DFT results

* tetragonal MgYZn2Al [I-4m2, No. 119], on the lattice of MgYZn2In: r²SCAN (remark: without LO-TO splitting) ω_max(Γ) 272 cm^-1
* δ-tungsten carbide, +3% biaxial strain in the (11-20) plane, other dimensions held: OFR2 density of states within about 0.2 eV of the Fermi energy 0.140 states/eV per atom, ΔE vs. the undeformed cell 53.78 meV per atom, mean in-plane normal stress in the tension-positive convention 26.54 GPa
* tetragonal Cs2Ca2AsSb [P4mm, No. 99]: r²SCAN effective mass of electrons 0.34 m_0
* monoclinic K2ScSbTeS3 [Pm, No. 6]: r²SCAN crystallographic density Dx 3.592 g/cm³, ⟨dNN⟩ 2.794 Å, unit-cell edge length a 7.112 Å, lattice parameter b 4.048 Å, c-axis lattice parameter 7.920 Å, angle between the a and c axes of the conventional cell 108.1 degrees
* SrY2Se4 [Fd-3m]: PET-OMAD-S (machine-learned potential) elastic stiffness c11 33.91 GPa, elastic stiffness c12 54.06 GPa, elastic stiffness c44 22.28 GPa
* tetragonal Hf3Se2 [I4/mmm, No. 139], +1% uniaxial strain along [110]: HSE06+D3(BJ) calculated energy gap 0.00 eV
* trigonal MgZn2SeTe2 [P3m1, No. 156], +3.6% uniaxial strain along [0001]: GGA-PBEsol lowest optical phonon frequency at Γ (imaginary shown as negative) 37.22 cm^-1, lattice thermal conductivity at 300 K, averaged over x, y and z 6.319 W/(m K), lattice thermal conductivity perpendicular to the c axis at 300 K 6.551 W/(m K), lattice thermal conductivity in the c direction at 300 K 5.855 W/(m K), orientation-averaged phonon thermal conductivity at 300 K for isotopically pure material 6.534 W/(m K)
* tetragonal HfZrCu2 [P4mm, No. 99]: MACE-MPA-0 (machine-learned potential) (remark: without LO-TO splitting) ω_max(Γ) 171 cm^-1
* stannite copper cadmium germanium selenide, -3.6% biaxial strain in the (001) plane: AM05 lowest optical phonon frequency at Γ (imaginary shown as negative) 38.96 cm^-1
* monoclinic BaCaN4 [C2, No. 5]: HSE calculated energy gap 0.00 eV
* cubic NbPt3 [Pm-3m, No. 221], on the lattice of NbRh3: HSE calculated energy gap 0.00 eV
* triclinic ZnCrP2O7 [P1, No. 1]: GGA-PBEsol net magnetization 0.36 Bohr magnetons per atom
* cubic PdCu4Sb [F-43m, No. 216], +2.25% shear strain between [001] and [110]: HSE (remark: without LO-TO splitting) ω_max(Γ) 312 cm^-1
* NiCu3Ag2 [P-3m1], +1% uniaxial strain along [0001]: r²SCAN unit-cell edge length a 2.683 Å, c-axis lattice parameter 12.90 Å, crystallographic density Dx 9.600 g/cm³, ⟨dNN⟩ 2.579 Å, distance from silver to the closest atom in its first coordination shell 2.683 Å, longest center-to-vertex distance in the Ag coordination polyhedron 2.744 Å
* rhombohedral Cd5STe4 [R3m, No. 160]: HSE calculated direct gap Eg,dir 1.145 eV
* rhombohedral Pb3HgSTe3 [R3m, No. 160]: GGA-PBEsol (remark: doubtful: the cell is unstable against strain in DFT) elastic stiffness c11 62.97 GPa, elastic stiffness c12 51.66 GPa, elastic stiffness c13 41.28 GPa, elastic stiffness c33 65.69 GPa, elastic stiffness c44 -11.46 GPa
* monoclinic In2Ga2Se3Te [Cm, No. 8]: HSE06+D3(BJ) calculated energy gap 1.17 eV
* cubic Sr4Cd [Pm-3m, No. 221]: WC ΔEf 0.09 eV per atom
* orthorhombic TaPd5 [Cmmm, No. 65]: DFT-LDA density of states within about 0.2 eV of the Fermi energy 0.533 states/eV per atom
* monoclinic Ba4Pb2BiAsSb2 [Pm, No. 6], on the lattice of Ba4Hg2BiAsSb2: r²SCAN (remark: without LO-TO splitting) ω_max(Γ) 162 cm^-1
* trigonal Lu2S2Te [P-3m1, No. 164]: TASK effective mass of electrons 0.42 m_0
* cubic barium aluminum tantalate [Fm-3m, No. 225]: GGA-PBEsol ΔEf -3.12 eV per atom
* rhombohedral Sr2AuO2I [R-3m, No. 166]: r²SCAN (remark: doubtful) hole effective mass (harmonic mean over directions) 6.565 m_0
* rhombohedral Sn3Ge3Si2 [R3m, No. 160]: PET-OMAD-S (machine-learned potential) (remark: without LO-TO splitting) ω_max(Γ) 339 cm^-1
* rhombohedral CdHg3ZnS5 [R3m, No. 160], at 1.5 GPa: GGA-PBEsol (remark: without LO-TO splitting) ω_max(Γ) 328 cm^-1
* tetragonal Ta5Rh [P4/mmm, No. 123], +2% biaxial strain in the (001) plane, other dimensions held: GGA-PBEsol (remark: without LO-TO splitting) ω_max(Γ) 177 cm^-1
* Te [R-3], at 0.5 GPa: HSE cell volume per atom 35.9 Å³/atom; vs expt.: Te (P3221) at ambient pressure: volume = 33.77 Å³/atom (diffraction)
* CsHF [C2/m], at 4.5 GPa: SOGGA lowest optical phonon frequency at Γ (imaginary shown as negative) 34.05 cm^-1, mean high-frequency relative permittivity 2.655, n_avg (long-wavelength limit, mean over directions) 1.629
* tetragonal Yb3LuCo8 [P-4m2, No. 115]: optB88-vdW (remark: 4f levels left out) calculated energy gap 0.00 eV
* tetragonal AuNi2 [I4/mmm, No. 139]: EAM (force field) G_VRH 26.70 GPa, polycrystalline Young's modulus (Hill) 75.04 GPa, highest phonon frequency at q = 0 for the cell used in the calculation 239.1 cm^-1, Hill-averaged Poisson ratio 0.405, longitudinal sound speed in the polycrystalline material 3.541 km s⁻¹, polycrystalline shear wave velocity 1.414 km s⁻¹
* hexagonal magnesium boron nitride [P63/m, No. 176], at 6 GPa: r²SCAN calculated energy gap 2.81 eV
* monoclinic NaLi3Cu4S4 [C2/m, No. 12]: GGA-PBEsol (remark: doubtful) mean high-frequency relative permittivity 8.271, n_avg (long-wavelength limit, mean over directions) 2.876